{"formula": "CuI", "sg": "P3m1", "case": "under biaxial strain of +2% in the (0001) plane", "xc": "PBE+D3(BJ)", "volume [Å³ per atom]": 26.5, "experiment": "unstrained CuI (F-43m): volume = 27.74 Å³/atom (diffraction)"}